Computed values

Task: estimate the DFT-PBEsol result for SrCuSeF (No. 129).
Answer: G$_H$ 30.12 GPa, Young's modulus E in the Hill approximation 78.70 GPa, C11 132.5 GPa, C12 31.77 GPa and C13 50.53 GPa

Q: What does rVV10 give for NbSnS3Se (P3m1)?
A: The electronic density of states near the Fermi level (within about 0.2 eV) is 0.417 states/eV per atom, the G$_H$ is 24.60 GPa, the Young's modulus E in the Hill approximation is 61.55 GPa, the C11 is 126.2 GPa, the C12 is 32.55 GPa and the C13 is 16.24 GPa.

Q: What does WC give for Sr$_2$In$_6$Ga (No. 164) (on the lattice of Sr2In6Sn) (remark: doubtful)?
A: The electronic density of states near the Fermi level (within about 0.2 eV) is 0.446 states/eV per atom.

Q: What does PBEsol+SOC give for Mg$_6$RuS$_6$O$_2$ (No. 139)?
A: The net magnetic moment μ is 0.13 Bohr magnetons per atom.

Task: estimate the vdW-DF2 result for NbSn$_2$PtS$_8$ (No. 10).
Answer: electronic density of states near the Fermi level (within about 0.4 eV) 0.253 states/eV per atom

Q: What does DFT-PBEsol give for cubic PbTiO$_3$ (remark: doubtful)?
A: The average electron effective mass is 0.65 mₑ.

Task: estimate the DFT-r2SCAN result for Ge$_2$SnSiO$_8$ (No. 47) (-1% uniaxial strain along [001]).
Answer: average electron effective mass 0.28 mₑ

Q: What does HSE12s give for PtPdV$_6$Si$_4$ (No. 6)?
A: The calculated band gap is 0.00 eV.

Q: What does r²SCAN+D3(BJ) give for ScOBr (No. 12) (on the lattice of ScOI)?
A: The calculated band gap is 3.64 eV.

Task: estimate the DFT-r2SCAN result for TiIrSi (No. 62) (-0.5% uniaxial strain along [001]).
Answer: longest Ti bond length in the first coordination shell 2.920 angstrom and average lateral strain 0.166 %

Q: What does TPSS give for CdBe$_2$HgSe$_4$ (No. 121)?
A: The hole conductivity effective mass (directional harmonic mean) is 0.259 mₑ.

Task: estimate the MACE-MPA-0 (machine-learned potential) result for CdB$_2$O$_4$ (No. 87).
Answer: minimum optical phonon frequency ω$_{min}$ at the Γ point (imaginary modes negative) 85.99 cm^-1

Task: estimate the HSEsol result for C$_3$H$_6$N$_8$ (No. 2) (at 1 GPa).
Answer: calculated band gap 5.20 eV

Task: estimate the DFT-PBEsol result for Y$_2$Ga$_3$ (No. 63).
Answer: E$_{form}$ -0.71 eV/atom

Q: What does DFT-HSE06 give for Ti$_3$Sn$_2$N$_5$ (No. 12) (-3% biaxial strain in the (010) plane)?
A: The electronic density of states near the Fermi level (within about 0.2 eV) is 0.276 states/eV per atom.

Q: What does DFT-HSE06 give for Fe$_2$Pd$_2$Ni$_5$ (No. 12) (+3% biaxial strain in the (010) plane)?
A: The net magnetic moment μ is 1.27 Bohr magnetons per atom.

Q: What does DFT-r2SCAN give for Hf$_2$CSe MAX phase?
A: The electronic density of states near the Fermi level (within about 0.2 eV) is 0.166 states/eV per atom.

Q: What does HISS+SOC give for C$_{13}$H$_9$BrN$_2$O$_2$Se (No. 14)?
A: The calculated band gap is 2.60 eV.

Q: What does OFR2 give for CaScAl$_6$ (No. 123) (+1.5% biaxial strain in the (001) plane)?
A: The electronic density of states near the Fermi level (within about 0.2 eV) is 0.353 states/eV per atom.

Task: estimate the DFT-HSE06 result for IrAg2CuAl4 (P3m1) (+0.5% biaxial strain in the (0001) plane).
Answer: electronic density of states near the Fermi level (within about 0.2 eV) 0.186 states/eV per atom

Task: estimate the PET-OMat-S+D3(BJ) (machine-learned potential) result for PbZnTe$_2$ (No. 160).
Answer: bulk modulus B 24 GPa

In the lab, CuGaS2 (I-42d) shows a band gap of 2.43 eV (chalcopyrite).
Q: What does DFT-r2SCAN give for chalcopyrite CuGaS$_2$ (No. 122)?
A: The calculated E$_g$ (direct) is 1.256 eV.

Q: What does rMS-RPBEl give for Sc$_3$Ga (No. 71)?
A: The E$_{form}$ is -0.35 eV/atom.

Q: What does DFT-r2SCAN give for In$_3$S$_4$ (No. 12)?
A: The electronic density of states near the Fermi level (within about 0.2 eV) is 0.160 states/eV per atom.

In experiments on unstrained BaTiO3 (Pm-3m), the band gap is 3.41 eV (thermal gap from high-temperature equilibrium conductivity (above 600 C), conductivity minimum vs PO2).
Q: What does DFT (LDA) give for cubic BaTiO$_3$ (No. 221) (-0.8% biaxial strain in the (001) plane)?
A: The calculated E$_g$ (direct) is 1.827 eV.

Q: What does DFT-PBEsol give for Fe3Sn2 (R-3m) (at 3 GPa)?
A: The calculated band gap is 0.00 eV.

Q: What does DFT-HSE06 give for In$_2$Al$_3$As$_3$Sb$_2$ (No. 44)?
A: The longest In bond length in the first coordination shell is 2.764 angstrom.

Q: What does DFT-PBEsol give for CrV$_2$CN$_2$ (No. 139) (remark: not the ground state)?
A: The calculated density is 6.321 g/cm³, the average nearest-neighbor distance is 1.981 angstrom, the length of lattice vector a is 2.873 angstrom, the c is 12.34 angstrom and the V-site bond length averaged over the 6 nearest neighbours is 2.043 angstrom.

Q: What does DFT-r2SCAN give for Hf2Sn2C3O (R-3m) (at 15 GPa)?
A: The C33 is 401.7 GPa, the C44 is 69.70 GPa, the polycrystalline Poisson's ratio ν (Hill average) is 0.299, the polycrystalline P-wave velocity is 6.040 km/s, the transverse sound velocity v$_t$ of the polycrystalline aggregate is 3.237 km/s and the elastic Debye temperature θ$_D$ is 466.3 K.

Q: What does DFT (LDA) give for FeN3O3Br (P63mc) (at 2 GPa) (remark: doubtful)?
A: The average electron effective mass is 3.88 mₑ.

Measurements on ZnGa2O4 (Fd-3m) find a refractive index of 1.948 (spinel, single crystal, at 600 nm, ellipsometry).
Task: estimate the DFT-r2SCAN result for spinel ZnGa2O4 (Fd-3m).
Answer: photon energy at which the absorption coefficient reaches 10 μm⁻¹ 4.489 eV, reflectance at 589 nm 10.65 %, real part of the complex refractive index at 589 nm 1.969, extinction coefficient k at 589 nm 0.000, real part of the complex refractive index at 193 nm 2.146 and extinction coefficient k at 193 nm 0.364

Q: What does vdW-DF2 give for La$_3$Li$_2$Sn$_2$ (No. 71) (+2.4% biaxial strain in the (001) plane)?
A: The calculated band gap is 0.00 eV.